PBEsol run on HgGaSSe, two-dimensional crystal finished: electronic DOS in a window of about ±0.2 eV centered on the Fermi energy = 0.368 states/eV per atom
PBEsol run on A15 Nb₃Ir, biaxially strained by +2.4% in the (001) plane (remark: doubtful: the k-mesh, or the interpolation on it, may be too coarse) finished: electronic DOS in a window of about ±0.2 eV centered on the Fermi energy = 0.681 states/eV per atom
GFN1-xTB (tight binding) run on Ge₃Si₅ (P3m1, trigonal), biaxially strained by -0.5% in the (0001) plane finished: calculated bandgap energy = 0.26 eV
PBEsol run on CrB₄ (Immm, orthorhombic) finished: cell volume per atom = 7.3 Å³ per atom; vs expt.: volume = 7.48 Å³/atom (293 K, diffraction)
PBE run on Zr₂TiNiSi₄ (Pm, monoclinic), [010] axis strained uniaxially by -3% finished: lattice parameter a = 5.237 Å, b-axis length = 3.645 Å, length of lattice vector c = 6.528 Å, calculated density = 5.378 g/cc, mean NN distance = 2.492 Å, minimum first-shell distance around Zr = 2.675 Å
GFN1-xTB (tight binding) run on Sn₂GeSi (R3m, rhombohedral), biaxially strained by +1.2% in the (0001) plane finished: cell volume per atom = 28.2 Å³ per atom
PBEsol run on Zr4NbN5 (Immm) finished: cell volume per atom = 11.5 Å³ per atom
PBEsol run on Sc₂InGaN₄ (Pmm2, orthorhombic) finished: cell volume per atom = 11.2 Å³ per atom
WC run on RuNiCuAl (P4mm), -1% uniaxial strain along [001] finished: cell volume per atom = 12.2 Å³ per atom
PBE run on ZnCdTe₂ (P3m1, trigonal) finished: cell volume per atom = 32.9 Å³ per atom
PBEsol run on Sr₂NCl (R3̄m, rhombohedral) finished: cell volume per atom = 22.5 Å³ per atom; vs expt.: volume = 22.81 Å³/atom (diffraction)
r²SCAN run on GeTiO₃ (Amm2, orthorhombic) finished: formation enthalpy = -2.37 eV per atom
SevenNet-l3i5 (machine-learned potential) run on NaCuNb₂O₆ (R3, rhombohedral) finished: GH = 35.39 GPa, Hill-averaged Young's modulus = 97.49 GPa, elastic modulus C11 = 200.8 GPa, elastic modulus C12 = 125.6 GPa, elastic modulus C13 = 92.64 GPa, elastic modulus C33 = 177.6 GPa
Stillinger-Weber (force field) run on CdZn3S4 (P3m1) finished: lowest optical phonon frequency at Γ (imaginary shown as negative) = 58.22 cm^-1
r²SCAN run on Ge₃ZrO₈ (P4̄m2, tetragonal) finished: cell volume per atom = 10.3 Å³ per atom
LDA run on cubic perovskite YAlO₃ (Pm3̄m, cubic) finished: electron effective mass = 0.44 m0
PBEsol run on PbSnP₂ (R3m, rhombohedral) finished: hole effective mass (harmonic mean over directions) = 0.399 m0
PET-OMat-S (machine-learned potential) run on CoPd₂Si₆ (Immm, orthorhombic) finished: lowest optical phonon frequency at Γ (imaginary shown as negative) = 84.70 cm^-1
r²SCAN run on PbC (P6̄m2, hexagonal) (remark: doubtful: it includes the strain energy of another functional's geometry) finished: total-energy difference E − E_R3̄m = 1044 meV atom⁻¹
revTPSS run on TiVO₄ (I4̄m2, tetragonal) finished: electronic DOS in a window of about ±0.2 eV centered on the Fermi energy = 0.529 states/eV per atom, spin polarization P close to the Fermi level = 98.68 %, largest local spin magnetic moment μ_spin = 1.002 Bohr magnetons
PBEsol run on YScN₂ (P4/mmm, tetragonal) finished: formation enthalpy = -1.90 eV per atom
PBE run on BaSrTi₂O₆ (Fm3̄m, cubic), biaxially strained by +1% in the (110) plane finished: strain energy per atom = 2.516 meV atom⁻¹, ⟨σ∥⟩ (tension positive) = 3.366 GPa
r²SCAN run on Pt₂SSe₃, two-dimensional crystal finished: calculated minimum direct band gap = 1.796 eV
LAK run on Pb₂SbNbO₆ (Amm2, orthorhombic) finished: calculated minimum direct band gap = 1.963 eV